DFT results

Within rVV10, LaSeBr in P4/nmm (remark: without LO-TO splitting) is found to have a maximum zone-center phonon frequency (no LO-TO splitting) of 185 cm^-1.
Hg2GeSiAs4 in I-4 (+2% strain applied along the [001] axis) was studied in DFT-HSE06, where its atomic volume equals 25 Å3/atom.
Zr2W2S7Se in P3m1 (in the W2Mo2S7Se lattice) was studied in HSE06+D3(BJ), where its calculated E_g equals 0.0 eV.
Within PET-OMat-S (machine-learned potential), ZnPdPtHf in I-4m2 is found to have an atomic volume of 16 Å3/atom.
PbCd2SSeTe in I4mm was studied in DFT-r2SCAN (remark: without LO-TO splitting), where its maximum zone-center phonon frequency (no LO-TO splitting) equals 168 cm^-1.
Within DFT (LDA), 6H-lead iodide is found to have an atomic volume of 39 Å3/atom. Experiment gives PbI2 (P3m1) a volume of 41.84 Å³/atom (diffraction).
Within BEEF-vdW, GaMoB4 in Immm is found to have an atomic volume of 9 Å3/atom.
HfNbTa2N4 in Pmm2 was studied in DFT-r2SCAN, where its electron-phonon coupling constant λ equals 0.343 and its 300 K electron mean free path equals 5.291 nm.